{"formula": "Pd2SbTe3", "sg": "P-3m1, no. 164", "xc": "DFT (PBEsol)", "cell volume per atom [A^3/atom]": 24}
{"formula": "CSi7", "sg": "P-4m2, no. 115", "xc": "SevenNet-0 (machine-learned potential)", "cell volume per atom [A^3/atom]": 17}
{"formula": "Na4UO5", "sg": "I4/m", "case": "+2.25% uniaxial strain along [001]", "xc": "PET-OMat-S (machine-learned potential)", "strain energy per atom [meV per atom]": 2.477, "uniaxial stress (+ tensile, − compressive) [GPa]": 2.567}
{"formula": "Ti2CoSi2", "sg": "P4/mbm, no. 127", "xc": "HSE06 hybrid DFT", "heat of formation [eV per atom]": -0.7}
{"formula": "Mn3Co2PtNi2", "sg": "Fmm2", "case": "+2.4% biaxial strain in the (001) plane, other dimensions held", "xc": "PBEsol+DMFT", "largest persistent d-electron local moment in the paramagnet [μB]": 3.383, "maximum short-time (τ = 0) d-shell moment [μB]": 3.577}
{"formula": "C2Cl16Si6", "sg": "P-1, no. 2", "case": "pressurized to 4.5 GPa", "xc": "rVV10", "CBM effective mass [mₑ]": 0.93}
{"formula": "AgCuInTe3", "sg": "Cm, no. 8", "xc": "DFT-LDA", "density of states within about 0.2 eV of the Fermi energy [states/eV per atom]": 0.451}
{"formula": "D1a WNi4", "xc": "MACE-MPA-0 (machine-learned potential)", "cell volume per atom [A^3/atom]": 12, "observed": "volume 11.67 Å³/atom (diffraction)"}